| formula | symmetry | case | theory | remark | result | lab value |
|---|---|---|---|---|---|---|
| InTe-II | - | - | LAK | the same as without the splitting, since it is a metal in LAK | highest zone-center phonon frequency with LO-TO splitting 57.5 cm⁻¹ | - |
| cotunnite-type SnCl2 | Pnma | using the r2SCAN-rVV10 relaxed structure | DD-r2SCANH with spin-orbit coupling | - | calculated minimum direct band gap 4.82 eV | band gap = 3.9 eV (300 K, diffuse reflectance) |
| rock-salt NaF | - | - | BLYP | - | elastic stiffness c33 88.4 GPa; elastic stiffness c44 27.4 GPa; elastic stiffness c66 27.4 GPa | C44 = 28.99 GPa (NaCl structure, single crystal, 4.2 K, adiabatic) |
| KDP-type NH6AsO4 | - | - | optB88-vdW | - | unit-cell edge length a 7.637 Å; c 7.726 Å | a = 7.679, c = 7.715 Å (tetragonal, paraelectric, 216 K) |
| ZrIrSn | P-62c | - | PBE0 | - | V/N 19.0 Å³/atom | ZrIrSn (P-62m): volume = 18.88 Å³/atom (diffraction) |
| C15 PrPt2 | - | - | PBE | - | enthalpy of formation -1.02 eV/atom | - |
| Fe2P-type Pd2Si | - | - | PET-OMATPES (a learned potential that was trained on r2SCAN), at its own relaxed structure and not DFT's | - | enthalpy of formation -0.68 eV/atom | formation enthalpy = -0.828 eV/atom (298 K) |
| spinel ZnCr2Se4 | - | - | RPBE | - | magnetic moment 0.86 μB/atom | saturation moment per atom = 0.82 μB (spinel, in a saturating field, 5 K, magnetometry) |
| alpha-Hf | - | - | RPBE | - | incompressibility 102 GPa | bulk modulus = 108.5 GPa (Voigt-Reuss-Hill average from elastic constants) |
| rutile-type MnF2 | - | - | PBEsol+U | on the crystal relaxed again in that | static dielectric constant κ 7.4 | - |
| palmierite-type Sr3(PO4)2 | - | - | LDA | - | incompressibility 110 GPa | bulk modulus = 89.5 GPa (powder, room-temperature synchrotron XRD in multianvil press to 20 GPa) |
| Cs3As | P6_3cm | - | r2SCAN0 | - | calculated band gap 1.27 eV | - |
| AlB2-type CrB2 | P6/mmm | - | HSEsol | - | V/N 7.8 Å³/atom | volume = 7.82 Å³/atom (diffraction) |
| Fe2P-type Pd2Ge | - | - | SCAN | - | magnetic moment 0.00 μB/atom | - |
| LuSi | Cmcm | - | r2SCAN+D3 | - | enthalpy of formation -0.89 eV/atom | - |
| orthoferrite YbFeO3 | - | - | HSE06 | - | unit-cell edge length a 5.549 Å; b-axis lattice constant 7.589 Å; c 5.228 Å | a = 5.557, b = 7.57, c = 5.233 Å (diffraction, on the paper's own axes) |
| olivine-type Tm2ZnS4 | - | structure from r2SCAN relaxation | CAM-B3LYP | 4f levels left out | calculated minimum direct band gap 6.17 eV | band gap = 3.6 eV (olivine type) |
| pyrite-type MnSe2 | Pa-3 | - | r2SCAN+D4 | in its own antiferromagnetic order | magnetic moment 0.00 μB/atom | MnSe2 (P-3m1): saturation moment per atom = 1.3 μB (monolayer, film, approximate, MBE-grown on GaSe-seeded GaAs) |
| α-Ti | P6_3/mmc | - | PBE0 | - | unit-cell edge length a 2.925 Å; c 4.633 Å | a = 2.95, c = 4.68 Å (cph) |
| YAG (Y3Al5O12) | - | - | PBE | - | ε∞ 3.63 | electronic permittivity = 3.5 (garnet) |
| yellow InCl | - | - | r²SCAN | - | V/N 29.5 Å³/atom | volume = 29.56 Å³/atom (diffraction) |
| Heusler Rh2MnGe | Fm-3m | - | r²SCAN | - | magnetic moment 1.25 μB/atom | saturation moment per atom = 1.155 μB (saturation magnetisation) |
| Pr2Te4O11 | C2/c | - | revPBE | 4f levels left out | calculated minimum direct band gap 3.54 eV | - |
| o-Ni4B3 | - | - | r2SCAN+D4 | - | V/N 8.1 Å³/atom | volume = 8.36 Å³/atom (diffraction) |
| CsTbCdSe3 | Cmcm | - | PBE | - | unit-cell edge length a 4.315 Å; b-axis lattice constant 16.365 Å; c 11.222 Å | a = 4.261, b = 15.832, c = 11.11 Å (153 K, diffraction, on the paper's own axes) |
| IrGe | Pnma | - | PBE0 | - | enthalpy of formation -0.47 eV/atom | formation enthalpy = -66.2 kJ/mol (by direct synthesis calorimetry) |
| columbite CoNb2O6 | - | - | PBE+U | - | unit-cell edge length a 14.276 Å; b-axis lattice constant 5.815 Å; c 5.083 Å | a = 14.134, b = 5.702, c = 5.038 Å (orthorhombic columbite, 2.5 K, Pbcn setting, diffraction, on the paper's own axes) |
| BaTe4O9 | C2/c | - | RPBE | - | ε∞ 3.98 | - |
| perovskite KCoF3 | Pm-3m | - | revTPSS | - | unit-cell edge length a 4.077 Å | a = 4.08 Å (perovskite, cubic perovskite cell) |
| tetragonal V5Si3 | - | - | PET-OMat (a learned potential that was trained on PBE), at its own relaxed structure and not DFT's | - | enthalpy of formation -0.59 eV/atom | formation enthalpy = -400 kJ/mol (298 K) |
| Ca2Fe2O5 | Pnma | - | r2SCANh | - | incompressibility 142 GPa | - |
| L12-ordered CrPt3 | - | - | B3LYP | - | enthalpy of formation -0.34 eV/atom | - |